Q: What does DFT (r2SCAN) give for cubic SnTi3 [#221] (-1.6% biaxial strain in the (001) plane)?
A: The volume is 18 Å³ per atom.

Task: estimate the DFT (r2SCAN) result for hexagonal ZnPtBa [#194].
Answer: volume 26 Å³ per atom

Q: What does WC give for cubic Nb3TaC4 [#221]?
A: The volume is 11 Å³ per atom.

Task: estimate the PET-OMat-S (machine-learned potential) result for tetragonal Cu2BaO2 [#141].
Answer: volume 17 Å³ per atom
Experimentally, it has a volume of 16.48 Å³/atom (diffraction).

Q: What does DFT (PBEsol) give for cubic AlIrZrMg [#216]?
A: The volume is 16 Å³ per atom.

Q: What does hybrid DFT (HSE06) give for orthorhombic MoVTi2N2 [#44] (-2% uniaxial strain along [001])?
A: The volume is 12 Å³ per atom.

Q: What does r²SCAN+rVV10+SOC give for tetragonal IrTaV2 [#131]?
A: The volume is 15 Å³ per atom.

Q: What does DFT (r2SCAN) give for rhombohedral RhCdF6 [#148]?
A: The volume is 14 Å³ per atom.